DFT results

Within GGA-PBE, a sheet of SnGeSb4Se8 is found to have a calculated VBM–CBM gap of 0.00 eV.
Within SevenNet-l3i5 (machine-learned potential), N5Ti3Zr2 in C2/m, no. 12 (+1.2% uniaxial strain along [001]) is found to have a strain energy per atom of 1.405 meV/atom and a uniaxial normal stress (compression negative) of 3.515 GPa.
Within GGA-PBE, Al5CuIr in P-6m2, no. 187 (+3% biaxial strain in the (0001) plane) is found to have a cell parameter a of 2.964 Å, a c-axis lattice parameter of 28.90 Å, a theoretical density of 5.902 g/cc, a mean nearest-neighbour (NN) spacing of 2.631 Å, a shortest Al–neighbor distance in the first coordination shell of 2.573 Å and a longest center-to-vertex distance in the Al coordination polyhedron of 2.964 Å.
AlGa3N4 in P3m1, no. 156 was studied in GGA-PBEsol, where its cell volume per atom equals 11.1 Å³ per atom.
Within GGA-PBE, Ba2BiO6Ta in Pmm2, no. 25 is found to have a longest center-to-vertex distance in the Bi coordination polyhedron of 2.460 Å.
CoPbTh in P-62m, no. 189 was studied in GGA-PBEsol, where its cell volume per atom equals 21.3 Å³ per atom.
Within GGA-PBEsol, B2 NiAl in Pm-3m is found to have a cell volume per atom of 11.7 Å³ per atom. In experiments on it, the volume is 11.96 Å³/atom (diffraction).
aluminum arsenide (-3% uniaxial strain along [111]) was studied in GGA-PBE, where its strain energy per atom equals 8.308 meV/atom and its uniaxial normal stress (compression negative) equals -3.716 GPa.
Within PET-MAD-S 1.6 (machine-learned potential), WO3 in Pm-3m is found to have a G_VRH of 118.2 GPa, a Young's modulus (Voigt–Reuss–Hill average) of 301.0 GPa, a second-order elastic constant C11 of 576.0 GPa, a second-order elastic constant C12 of 42.86 GPa and a second-order elastic constant C44 of 63.73 GPa.
Within GW (G0W0 from LDA), HfSSe in P2/m, no. 10 (+2.25% biaxial strain in the (100) plane, other dimensions held) is found to have a calculated minimum vertical band gap of 1.425 eV.
Within GGA-PBE, YMnAs2 in P4/nmm is found to have a ΔHf of -0.82 eV atom⁻¹.
Within PET-OMAD-S (machine-learned potential), AgCu2Sn in Pmn21, no. 31 (+0.5% biaxial strain in the (001) plane) is found to have a cell volume per atom of 15.4 Å³ per atom.